Si4SO7 [R3] was studied in r²SCAN, where its hole mass (harmonic mean over directions) equals 1.318 m_e. Within r²SCAN, TiTa3Be8 [Fmmm] is found to have a bulk modulus of 165 GPa. ordered Sn0.8Ge0.2Te [R-3m] was studied in GGA-PBEsol, where its formation energy equals -0.25 eV per atom. Li2HCl [R-3m] (biaxially strained by +3% in the (0001) plane, cell otherwise fixed) was studied in HSE06@PBE, where its theoretical band gap equals 4.98 eV. Pt2VTa5 [P-4m2] was studied in MACE-MPA-0 (machine-learned potential), where its elastic constant C44 equals 94.79 GPa, its Poisson's ratio (Hill average) equals 0.330, its longitudinal speed of sound in a polycrystal equals 5.039 km/s, its transverse speed of sound in a polycrystal equals 2.539 km/s and its elastic Debye temperature equals 331.3 K. In the lab, Pb3U (Pm-3m) shows a volume of 27.49 Å³/atom (diffraction). AuCu3-type Pb3U was studied in SevenNet-0 (machine-learned potential), where its volume equals 28.4 Å³ per atom. In4NP2As [C2] was studied in GGA-PBEsol, where its volume equals 23.0 Å³ per atom. Within GGA-PBEsol, CoMoIrRh [Pmmm] is found to have a lowest optical phonon at the zone centre (negative if imaginary) of 107.0 cm⁻¹.